Calculations on Zr3GeSi (Cmmm) with DFT (r2SCAN) yield a shear modulus of 89.6 GPa, a Young's modulus of 220 GPa, a Poisson ratio of 0.23, a density of 6.51 g/cm³, a hydrostatic bulk modulus of 133 GPa and a universal anisotropy index of 0.26.
Calculations on the Y-Ni-Pd compound Y3Ni2Pd (P4/mmm) with DFT (r2SCAN) yield an absorption of a small sphere in water (400 to 700 nm) of 26 μm²/μm³ and an absorption of a small sphere in water (700 to 1350 nm) of 8.0 μm²/μm³.
With DFT (r2SCAN), we obtain for the calcium palladium copper antimonide Ca2PdCuSb2 (P-6m2) a mean Bader basin volume (Ca) of 14.7 Å³, a mean Bader basin volume (Pd) of 25.8 Å³, a mean Bader basin volume (Cu) of 20.1 Å³ and a mean Bader basin volume (Sb) of 35.1 Å³.
With DFT (r2SCAN), we obtain for sillimanite (Al2SiO5) a shear modulus of 94.3 GPa, a Young's modulus of 239 GPa, a Poisson ratio of 0.27, a density of 3.24 g/cm³, a hydrostatic bulk modulus of 169 GPa and a universal anisotropy index of 0.42. In experiments on it, the shear modulus is 92.86 GPa (sillimanite, single crystal, 298 K, Hill average from single-crystal elastic constants, Brillouin scattering), the Young's modulus is 236 GPa (sillimanite, single crystal, isotropic average), the Poisson's ratio is 0.271 (sillimanite, single crystal, 298 K, Hill average from single-crystal elastic constants, Brillouin scattering), the density is 3.24 g/cm³ (sillimanite, specific gravity) and the bulk modulus is 164 GPa (single crystal, single-crystal X-ray diffraction to 8.5 GPa).
Calculations on the gallium chloride GaCl4 (C2/m) with r²SCAN+rVV10 shifted to the HSE06 gap yield a refractive index at 589 nm (along b) of 1.64, a refractive index at 589 nm (at 9° from c) of 1.71 and a refractive index at 589 nm (nearly perpendicular to the bc plane) of 1.87.
Calculations on SrNiPtSi2 (I-4m2) with DFT (r2SCAN) yield a states at the Fermi level per eV per atom of its element (Sr 4d) of 0.43, a states at the Fermi level per eV per atom of its element (Ni 3d) of 0.76, a states at the Fermi level per eV per atom of its element (Pt 5d) of 0.41 and a states at the Fermi level per eV per atom of its element (Si 3p) of 0.42.
Calculations on TlAgCrCl6 (C2) with hybrid DFT (HSE06) yield a calculated least direct gap of 1.05 eV and a calculated band gap with spin-orbit coupling of 1.00 eV.
With r²SCAN+rVV10, we obtain for the lithium uranium selenide Li6USe6 (R-3m) a calculated least direct gap with spin-orbit coupling of 0.42 eV.
Calculations on the Y-Mn-Ga compound Y6Mn2Ga (Immm) with DFT (r2SCAN) yield a mean Bader charge (Y) of 1.02 e, a mean Bader charge (Mn) of -1.88 e and a mean Bader charge (Ga) of -2.37 e.
Calculations on Y3Pt2Ge3 (Cmcm) with DFT (r2SCAN) yield an electrons per atom (filled shells, Y 4d) of 2.0, a band centre from the Fermi level (filled shells, Y 4d) of -2.76 eV, an electrons per atom (filled shells, Pt 5d) of 8.9, a band centre from the Fermi level (filled shells, Pt 5d) of -3.86 eV, an electrons per atom (filled shells, Ge 4s) of 1.4 and a band centre from the Fermi level (filled shells, Ge 4s) of -9.07 eV.
With r²SCAN+rVV10, we obtain for the Ba-Ag compound Ba3Ag2 (I4/mmm) a plasma frequency of 3.42 eV, a rms Fermi velocity of 4.21 ×10⁵ m/s, a resistivity times mean free path of 19.4 ×10⁻¹⁶ Ω m², a lowest plasma frequency of 3.23 eV, a highest plasma frequency of 3.51 eV and a resistivity times mean free path along best axis of 18.2 ×10⁻¹⁶ Ω m².
With r²SCAN+rVV10, we obtain for C12H16Cl2MnN2O3 (P-1) a mean Bader basin volume (N) of 14.1 Å³, a mean Bader basin volume (H) of 5.4 Å³, a mean Bader basin volume (Mn) of 10.5 Å³, a mean Bader basin volume (C) of 10.1 Å³, a mean Bader basin volume (O) of 16.6 Å³ and a mean Bader basin volume (Cl) of 33.7 Å³.
With r²SCAN+rVV10, we obtain for C15H14N2O4 (C2/c) an electrons per atom (filled shells, N 2p) of 3.6 and a band centre from the valence band top (filled shells, N 2p) of -3.10 eV.
With DFT (r2SCAN), we obtain for Ba2Rh2In (C2/c) an energy of formation of -0.42 eV/atom.
Calculations on the Sr-Pt-In compound SrPt3In3 (P6_3/m) with DFT (r2SCAN) yield a volume of 23.8 Å³/atom.
With DFT (r2SCAN), we obtain for the Sr-Pd-In compound SrPd2In4 (Pnma) a field gradient Vzz (Sr) of 3.63 ×10²¹ V/m², a field gradient's asymmetry (Sr) of 0.75, a quadrupole coupling size (Sr) of 26.8 MHz and a highest NQR line (Sr) of 4.25 MHz.